Within isotropic Eliashberg theory in r²SCAN, Ru₃Tc (P6₃/mmc, no. 194) is found to have an isotropic Eliashberg T_c of 2.2 K.
Pd5Al6 (P-3m1) was studied in r²SCAN, where its bulk elastic modulus equals 153 GPa.
VO (Pmmn, no. 59) was studied in r²SCAN+U (remark: without scattering by spins), where its κ_ph,a (300 K, r2SCAN+U BTE) equals 73.61 W/m-K, its lattice thermal conductivity along the b axis at 300 K (BTE, r2SCAN+U) equals 62.40 W/m-K, its κ_ph ∥ c (300 K, BTE, r2SCAN with Hubbard U) equals 55.67 W/m-K, its phonon thermal conductivity κ_ph in the direction where it is highest, from the Boltzmann equation with r2SCAN+U at 300 K equals 73.61 W/m-K and its average lattice thermal conductivity of the isotopically pure crystal at 300 K (BTE, r2SCAN+U) equals 63.94 W/m-K.
Within r²SCAN, MnMgO₃ (R3̄, no. 148) is found to have a net magnetization of 0.00 μB/atom.
InGeTe3 (R-3) was studied in an optimally tuned hybrid with spin-orbit coupling, where its computed bandgap equals 0.95 eV.
Within r²SCAN+rVV10, a (101)-oriented ReLi₅N₄ surface (Pmmn, no. 59) is found to have a surface energy σ of 0.89 J/m^2.
SnMnNa₂S₄ (C2, no. 5) was studied in HSE06, on the structure from r²SCAN+rVV10, of the electrons alone, at long wavelengths, where its birefringence equals 0.102 and its refractive index n equals 2.158.
CaFe2O4-type Co₂CaO₄ was studied in r²SCAN, where its electronic contribution to the dielectric constant from r2SCAN equals 7.50.
GaAgBa (P2₁3, no. 198) was studied in r²SCAN, where its V/N equals 29.0 A^3/atom.
Within Boltzmann equation in the hybrid HSE06, CuNaK₂F₆ elpasolite (temperature: 300) is found to have a mean frequency-normalised phonon linewidth at 300 K from HSE06 Boltzmann transport of 23.07 %.
Within r²SCAN, KPd5As3 (Cmcm) is found to have a bulk elastic modulus of 92 GPa.
SnGa₄Sb₂Te (I4̄, no. 82) was studied in r²SCAN, on the structure from HSEsol, where its electronic contribution to the dielectric constant (r2SCAN) equals 15.42.
W₂Rb₂O₇ (P2₁/c, no. 14) was studied in perturbation theory (r²SCAN+U), where its high-frequency dielectric constant used as input to AMSET equals 3.7.
Within r²SCAN, Mg₂TeO₅ (Cmcm, no. 63) is found to have a crystal density of 4.37 g/cm3, an E_compound − E_competing phases of 44 meV/atom and a crystal binding energy relative to isolated atoms of 4.57 eV per atom.
The (010) surface of MgHg2Se3 (Imm2) was studied in r²SCAN, where its surface energy σ equals 0.20 J/m^2.
Within r²SCAN+rVV10, DyCl₃ (C2/m, no. 12) is found to have a bulk elastic modulus of 13 GPa.
Ba2SnTe3 (C2/m) was studied in r²SCAN+rVV10, where its net magnetization equals 0.00 μB/atom.
Within r²SCAN, PdCaSi (P2₁/c, no. 14) is found to have a superconducting gap variation across the Fermi surface (r2SCAN, SOC-corrected where applicable) of 57 %, a clean-limit λ_L (r2SCAN, SOC-corrected where applicable) of 84 nm, a r2SCAN superconducting coherence length in the clean limit, including any spin-orbit correction of 293 nm, a λ × mean-squared phonon energy from r2SCAN (SOC correction included, if any) of 208 meV² and a logarithmic average phonon frequency ω_log in r2SCAN, including any spin-orbit correction of 14.0 meV.
Within Boltzmann equation in r²SCAN+rVV10, with Bi's mass set to 121.8, Ga₂BiS₄ (P4/nnc, no. 126) (temperature: 300, grain: 20, mass of: Bi, mass: 121.8) is found to have a mean LTC at 300 K and 20 nm grain size from BTE calculations with the r2SCAN meta-GGA after changing one element's atomic mass of 1.68 W/m-K.
Within r²SCAN, a (210)-oriented surface of magnesioferrite (Fe₂MgO₄) is found to have a surface energy σ of 1.39 J/m^2.
a (001)-oriented Sc₂SrF₈ surface (C2/m, no. 12) was studied in r²SCAN, where its surface energy σ equals 0.57 J/m^2.
Within r²SCAN+rVV10, CdPb₃Se₄ (Cmmm, no. 65) is found to have a crystal density of 7.95 g/cm3, an E_compound − E_competing phases of 38 meV/atom and a crystal binding energy relative to isolated atoms of 3.31 eV per atom.
Within HSE, Ga₄CaO₇ (C2/c, no. 15) is found to have a net magnetization of 0.00 μB/atom.
Measurements on MnCo2Ge (Fm-3m) find an ordered moment of 3.25 μB (for Mn, XMCD) and a saturation magnetisation of 1.259 T (L21). L21 MnCo₂Ge was studied in OFR2, where its highest magnetic moment on any atom equals 2.97 Bohr magnetons, its saturation magnetization equals 1.29 T, its absolute spin polarisation at the Fermi level equals 100 % and its FM stabilisation energy against the most favourable competing order equals 168 meV per magnetic atom.
Fe₃Se₈ (R3̄, no. 148) (gap: HSE06) was studied in Meep, on r²SCAN, where its best focus (BF) difference between two pitches on the photomask equals 6.3 nm and its dense-line contrast of the mask equals 99.2 %.
Mg5SeS4 (I4/m) was studied in r²SCAN+rVV10, where its net magnetization equals 0.00 μB/atom.
gahnite (Al₂ZnO₄) (gap: HSE06, wavelength: 589, thickness: 500) was studied in r²SCAN with independent particles and HSE06's gap, at 589 nm, where its refractive index n at 589 nm (below the direct band gap) equals 1.748 and its birefringence at 589 nm (if below the direct band gap) equals 0.000.
Within r²SCAN, C14 Be₂W is found to have a ΔH_f of -0.32 eV per atom.
Within RPBE, Bi₃Sc₄Se (Cmmm, no. 65) (compare: mixture) is found to have an E_g (RPBE) of 0.00 eV.
Within GGA-PBEsol, Sc₁₀As₃Te₃ (P6̄2m, no. 189) is found to have a crystal density of 5.41 g/cm3, an E_compound − E_competing phases of 47 meV/atom and a N(E_F) of 0.67 per eV per atom.
Within the bands' velocities (r²SCAN, with PBEsol's spin-orbit correction), IrZrSi (Pnma, no. 62) is found to have a plasma frequency (r2SCAN, with any SOC correction) of 2.71 eV.
Within r²SCAN+rVV10, IrBiSe (P2₁3, no. 198) is found to have a shear modulus μ of 78 GPa and a Young modulus of 197 GPa.